Calculated properties

Q: What does DFT (PBEsol) give for CrZn (P4/nmm) (spins 90° spiral)?
A: The a-axis length is 2.924 Å, the lattice parameter c is 5.843 Å, the density ρ is 7.803 g/cm^3 and the average nearest-neighbor distance ⟨dNN⟩ is 2.437 Å.

Task: estimate the r2SCAN+D3(BJ) result for C5FeO5 (C2/c) (external pressure of 6 GPa).
Answer: a-axis length 10.72 Å, cell parameter along the b axis 6.169 Å, lattice parameter c 8.400 Å, density ρ 2.484 g/cm^3, average nearest-neighbor distance ⟨dNN⟩ 1.196 Å and shortest O–neighbor distance in the first coordination shell 1.137 Å
As measured, C5FeO5 (C2/c) has a = 11.71, b = 6.8, c = 9.28 Å (X-ray diffraction, on the paper's own axes).

Task: estimate the r2SCAN meta-GGA result for Al2B6N5P3 (P3m1) (+1% strain applied along the [1-100] axis).
Answer: a-axis length 2.972 Å, lattice parameter c 19.70 Å, density ρ 3.127 g/cm^3, average nearest-neighbor distance ⟨dNN⟩ 1.708 Å, shortest B–neighbor distance in the first coordination shell 1.553 Å and longest center-to-vertex distance in the B coordination polyhedron 1.965 Å

Q: What does r2SCAN meta-GGA give for Ti2TaNbCo4Al4 (Cm)?
A: The a-axis length is 5.857 Å, the cell parameter along the b axis is 8.507 Å, the lattice parameter c is 6.794 Å, the density ρ is 7.166 g/cm^3, the average nearest-neighbor distance ⟨dNN⟩ is 2.481 Å and the conventional-cell β is 102.4 deg.

Q: What does r2SCAN meta-GGA give for NiAg2CuIn2 (P3m1) (under biaxial strain of -1.5% in the (0001) plane)?
A: The a-axis length is 4.442 Å, the lattice parameter c is 5.705 Å, the density ρ is 9.668 g/cm^3, the average nearest-neighbor distance ⟨dNN⟩ is 2.676 Å, the shortest Ag–neighbor distance in the first coordination shell is 2.692 Å and the longest center-to-vertex distance in the Ag coordination polyhedron is 3.339 Å.

Task: estimate the r2SCAN meta-GGA result for Ta2TiNb12 (I4/m) (-0.75% strain applied along the [001] axis).
Answer: a-axis length 7.391 Å, lattice parameter c 9.834 Å, density ρ 9.426 g/cm^3, average nearest-neighbor distance ⟨dNN⟩ 2.824 Å, shortest Ta–neighbor distance in the first coordination shell 2.867 Å and longest center-to-vertex distance in the Ta coordination polyhedron 2.885 Å

Q: What does HSE06+D3 give for C4H4N8 (P2_1/c) (external pressure of 1 GPa)?
A: The a-axis length is 7.326 Å, the cell parameter along the b axis is 5.203 Å, the lattice parameter c is 9.177 Å, the density ρ is 1.731 g/cm^3, the average nearest-neighbor distance ⟨dNN⟩ is 1.182 Å and the shortest H–neighbor distance in the first coordination shell is 1.073 Å.
In experiments on C4H4N8 (P21/c), a = 7.488, b = 5.266 Å (single crystal, 93 K, single-crystal X-ray diffraction, on the paper's own axes).

Task: estimate the r2SCAN meta-GGA result for NbSn2 (Fddd) (under biaxial strain of +0.8% in the (001) plane).
Answer: a-axis length 5.735 Å, cell parameter along the b axis 9.968 Å, lattice parameter c 19.10 Å, density ρ 8.037 g/cm^3, average nearest-neighbor distance ⟨dNN⟩ 2.903 Å and shortest Sn–neighbor distance in the first coordination shell 2.868 Å
As measured, NbSn2 (Fddd) has a = 5.648, b = 9.86, c = 19.127 Å (diffraction, on the paper's own axes). As measured, unstrained NbSn2 (Fddd) has a density of 8.08 g/cm³.

Task: estimate the r2SCAN meta-GGA result for Co3CuAl4 (P2/m).
Answer: a-axis length 4.059 Å, cell parameter along the b axis 2.801 Å, lattice parameter c 8.416 Å, density ρ 6.102 g/cm^3, average nearest-neighbor distance ⟨dNN⟩ 2.438 Å and conventional-cell β 97.90 deg

Q: What does r2SCAN meta-GGA give for WSi4C5 (R3m)?
A: The a-axis length is 3.089 Å, the lattice parameter c is 39.40 Å, the density ρ is 5.451 g/cm^3 and the average nearest-neighbor distance ⟨dNN⟩ is 1.900 Å.

Task: estimate the r2SCAN meta-GGA result for MoNi3 (Pmmn) (+0.8% biaxial strain in the (001) plane).
Answer: a-axis length 4.232 Å, cell parameter along the b axis 5.017 Å, lattice parameter c 4.390 Å, density ρ 9.693 g/cm^3, average nearest-neighbor distance ⟨dNN⟩ 2.497 Å and shortest Mo–neighbor distance in the first coordination shell 2.509 Å
Measurements on MoNi3 (Pmmn) find a = 4.228, b = 5.064, c = 4.448 Å (diffraction, on the paper's own axes).

Task: estimate the r2SCAN meta-GGA result for MgIrSn2 (Cmcm) (+1.5% uniaxial strain along [001]).
Answer: a-axis length 4.064 Å, cell parameter along the b axis 9.809 Å, lattice parameter c 8.239 Å, density ρ 9.180 g/cm^3, average nearest-neighbor distance ⟨dNN⟩ 2.753 Å and shortest Ir–neighbor distance in the first coordination shell 2.734 Å